crystal & symmetry & observed & theory & result \\
\hline
NiCr5O9 & P-3 & - & r2SCAN+U & in-plane (ab) electron effective mass 2.4 m₀ \\
Hg7P4Br6 & P2_1/c & - & r2SCAN+rVV10 & electron mass 12° off the ab-plane normal 0.30 m₀; effective mass of electrons at an angle of 12° to the crystallographic a axis 0.36 m₀; electron m* (∥ b) 0.39 m₀ \\
LiNdGeO4 & Pbcn & - & r2SCAN meta-GGA & electron effective mass along the a axis 0.44 m₀; electron m* (∥ b) 0.48 m₀; m_e* along c 0.57 m₀ \\
BaP3 & C2/m & - & r2SCAN meta-GGA & electron m* (∥ b) 0.20 m₀; electron effective mass along a direction 5° from [001] 0.27 m₀; m_n* at 5° to the bc-plane normal 0.43 m₀ \\
Zn2AsBr & I-42d & - & r2SCAN+rVV10 & in-plane (ab) electron effective mass 0.15 m₀; m_e* along c 0.16 m₀ \\
Tl2IBr3 & Ibam & - & r2SCAN+rVV10 & electron m* (∥ b) 0.39 m₀; electron effective mass along the a axis 6.7 m₀; m_e* along c 7.5 m₀ \\
C17H10FN3O2 & P-1 & - & r2SCAN+rVV10 & electron effective mass along the a axis 3.2 m₀; m_e* at 6° from b 42 m₀ \\
bismuthinite (Bi2S3) & - & electron mass 0.76 m_e (polycrystal, 3.4e+19 carriers per cm³, 295 K) & r2SCAN+rVV10 & electron effective mass along the a axis 0.33 m₀; electron m* (∥ b) 0.46 m₀; m_e* along c 1.4 m₀ \\
FrScS2 & R-3m & - & r2SCAN+rVV10 & in-plane (ab) electron effective mass 0.48 m₀; m_e* along c 0.63 m₀ \\
Ba6BiAs2P & P2_1/c & - & r2SCAN+rVV10 & electron mass 16° off the ab-plane normal 0.21 m₀; electron m* (∥ b) 0.29 m₀; effective mass of electrons at an angle of 16° to the crystallographic a axis 0.32 m₀ \\
CaSb2S4 & C2 & - & r2SCAN+rVV10 & electron m* (∥ b) 0.40 m₀; effective mass of electrons at an angle of 5° to the crystallographic a axis 1.1 m₀; electron mass 5° off the ab-plane normal 2.1 m₀ \\
C14H13IN2O3 & P-1 & - & r2SCAN+rVV10 & m_n* at 19° to the bc-plane normal 10 m₀; effective electron mass at 11° to the b* axis 13 m₀; electron effective mass along a direction 19° from [001] 21 m₀ \\
BiInSe & Pnma & - & r2SCAN+rVV10 & electron m* (∥ b) 0.11 m₀; m_e* along c 0.11 m₀; electron effective mass along the a axis 0.19 m₀ \\
C10H8BrN3O2 & P-1 & - & r2SCAN+rVV10 & conduction-band effective mass at 9° from [1−10] 3.3 m₀; conduction-band effective mass at 11° from [110] 32 m₀ \\
CsNaU2O7 & P4/mmm & - & r2SCAN meta-GGA & in-plane (ab) electron effective mass 19 m₀ \\
TlCa2PuCl8 & P2/m & - & r2SCAN+rVV10 & electron mass 17° off the ab-plane normal 13 m₀ \\
CsAuUS3 & Cmcm & - & r2SCAN+rVV10 & m_e* along c 1.2 m₀; electron effective mass along the a axis 5.0 m₀; electron m* (∥ b) 40 m₀ \\
Ta(PO4)2 & Pnma & - & r2SCAN meta-GGA & electron m* (∥ b) 1.0 m₀ \\
Rb2PbGeO4 & Pmmn & - & r2SCAN meta-GGA & electron effective mass along the a axis 0.92 m₀; m_e* along c 1.0 m₀; electron m* (∥ b) 1.4 m₀ \\
C18H20N2 & P2_1/c & - & r2SCAN+rVV10 & m_n* at 4° to the bc-plane normal 1.4 m₀; electron effective mass along a direction 4° from [001] 9.6 m₀; electron m* (∥ b) 14 m₀ \\
CaOs2O6 & P-31m & - & r2SCAN meta-GGA & in-plane (ab) electron effective mass 4.0 m₀; m_e* along c 3.2 m₀ \\
KAg5F6 & C2/m & - & r2SCAN meta-GGA & conduction-band effective mass at 9° from [10−1] 0.48 m₀; conduction-band effective mass at 12° from [101] 0.57 m₀; electron m* (∥ b) 0.61 m₀ \\
CaSn2GeTe4 & P2/m & - & r2SCAN+rVV10 & conduction-band effective mass at 4° from [10−1] 0.10 m₀; conduction-band effective mass at 4° from [101] 0.14 m₀; electron m* (∥ b) 0.26 m₀ \\
Sr3Ce2ZrP6 & C2/m & - & r2SCAN+rVV10 & electron mass 18° off the ab-plane normal 0.98 m₀; electron m* (∥ b) 1.3 m₀; effective mass of electrons at an angle of 18° to the crystallographic a axis 1.5 m₀ \\
Li3Sc2AlS6 & C2/m & - & r2SCAN meta-GGA & effective mass of electrons at an angle of 5° to the crystallographic a axis 0.48 m₀; electron m* (∥ b) 0.50 m₀; electron mass 5° off the ab-plane normal 4.2 m₀ \\
C3H8INO2 & P2_1/c & - & r2SCAN+rVV10 & electron mass 6° off the ab-plane normal 5.1 m₀; electron m* (∥ b) 11 m₀; effective mass of electrons at an angle of 6° to the crystallographic a axis 12 m₀ \\
WMoTe4 & Cmm2 & - & r2SCAN+rVV10 & electron m* (∥ b) 0.65 m₀; m_e* along c 0.77 m₀; electron effective mass along the a axis 0.80 m₀ \\
Na2Mo3Te3O16 & C2 & - & r2SCAN meta-GGA & m_n* at 16° to the bc-plane normal 14 m₀; electron effective mass along a direction 16° from [001] 18 m₀; electron m* (∥ b) 43 m₀ \\
C8H15Cl3HgN2 & Cc & - & r2SCAN+rVV10 & electron effective mass along a direction 4° from [001] 1.4 m₀; electron m* (∥ b) 3.6 m₀; m_n* at 4° to the bc-plane normal 12 m₀ \\
BaTi2O5 & C2 & - & r2SCAN meta-GGA & electron m* (∥ b) 0.74 m₀; electron effective mass perpendicular to the bc plane 1.3 m₀; m_e* along c 3.5 m₀ \\
Eu2W3O12 & C2/c & - & r2SCAN meta-GGA & effective mass of electrons at an angle of 11° to the crystallographic a axis 31 m₀ \\
RbCuC2 & P4_2/mmc & - & r2SCAN meta-GGA & in-plane (ab) electron effective mass 0.45 m₀; m_e* along c 0.46 m₀ \\